SevenNet-0 (machine-learned potential) run on SrCaPt2O6 (C2/m) (remark: without LO-TO splitting) finished: highest-frequency Γ mode without LO–TO splitting = 671 cm^-1
mTASK run on bcc Ar, at 2 GPa finished: theoretical bandgap energy = 15.1 eV; vs experiment: Ar (solid, Fm-3m) at ambient pressure: band gap = 14.16 eV
SevenNet-0 (machine-learned potential) run on AlZnCo2Cu2Ti2 (#115) finished: volume per atom = 13 A^3/atom
MACE-MPA-0 (machine-learned potential) run on potassium magnesium antimonide KMg4Sb3 (#166) finished: lowest optical-branch frequency at the BZ center (negative for an imaginary mode) = 42.90 cm^-1
r²SCAN+D4 run on C4H4N2O3 (P-1) finished: average electron effective mass = 2.44 mₑ
EAM (force field) run on MgPdAu6 (I4/mmm), -1.6% biaxial strain in the (001) plane finished: E_strain = 2.376 meV atom⁻¹, direction-averaged in-plane stress σip (positive for tension) = -1.482 GPa
r²SCAN+D3(BJ) run on C3H3BrN2O3 (#11) finished: volume per atom = 12 A^3/atom
r2SCAN meta-GGA run on B4 MgS, wurtzite input cell finished: ρ_calc = 2.063 g/cm³, average nearest-neighbour interatomic distance = 2.450 angstrom, lattice parameter a = 4.028 angstrom, length of lattice vector c = 6.456 angstrom, shortest interatomic distance involving Mg = 2.450 angstrom; vs experiment: MgS (cubic, Fm-3m): density = 2.68 g/cm³ (theoretical density)
r2SCAN meta-GGA run on Ti-Au compound TiAu3 (#59) finished: ρ_calc = 15.66 g/cm³, average nearest-neighbour interatomic distance = 2.794 angstrom, lattice parameter a = 4.733 angstrom, unit-cell parameter b = 5.906 angstrom, length of lattice vector c = 4.846 angstrom, mean distance between the gold site and the 12 closest atoms = 2.886 angstrom
HSE06 hybrid DFT run on HfScSrBaO6 (#216) (remark: without LO-TO splitting) finished: highest-frequency Γ mode without LO–TO splitting = 787 cm^-1
r2SCAN meta-GGA run on manganese iron germanide Mn2FeGe3 (#65) finished: volume per atom = 15 A^3/atom
GGA-PBEsol run on OsSbP (#31) finished: volume per atom = 18 A^3/atom
rVV10 run on CS2 (P42/mnm) (remark: doubtful) finished: hole eff. mass (directional harmonic avg.) = 1.052 mₑ
N12 run on Ca-Mg-La-Ir compound CaMg3La2Ir4 (#21) finished: ΔHf = -0.3 eV atom⁻¹
GGA-PBEsol run on Mo-Mn-Fe-Zn compound MoMnFeZn (#216) (remark: without LO-TO splitting) finished: highest-frequency Γ mode without LO–TO splitting = 260 cm^-1
r2SCAN meta-GGA run on InB3Al4N8 (#160) finished: volume per atom = 9 A^3/atom
r²SCAN+D3(BJ) run on C4H8N2O3 (#4), at 1 GPa finished: volume per atom = 8 A^3/atom; vs experiment: C4H8N2O3 (P21) at ambient pressure: volume = 8.03 Å³/atom (90 K, diffraction)
HSE06 hybrid DFT run on PbSi5Ge6 (#21) finished: theoretical bandgap energy = 0.8 eV
MEAM (force field) run on PtNi7 (Cmmm) finished: volume per atom = 11 A^3/atom
RS-DDH+SOC run on C4H6O2S2 (P-1) finished: theoretical minimum direct band gap = 5.192 eV
HSE06 hybrid DFT run on Fe2P2O7 (#12) (remark: doubtful: this method may have relaxed the cell to another structure than the given one) finished: theoretical bandgap energy = 1.3 eV
GGA-PBEsol run on strontium lutetium ruthenium oxide Sr2LuRuO6 (#123) (remark: not the ground state; doubtful) finished: DOS spin polarization near EF = 47.90 %
HSE06 hybrid DFT run on Mg2ScN (R-3m) finished: second-order elastic constant C44 = 19.57 GPa, Poisson's ratio νH in the Hill approximation = 0.296, polycrystalline longitudinal sound velocity = 6.445 km/s, S-wave velocity of the polycrystalline material = 3.471 km/s, Debye temperature from elastic wave velocities = 443.0 K
r²SCAN-L run on Ca-Mg-Pt compound CaMgPt4 (#216) finished: ΔHf = -0.8 eV atom⁻¹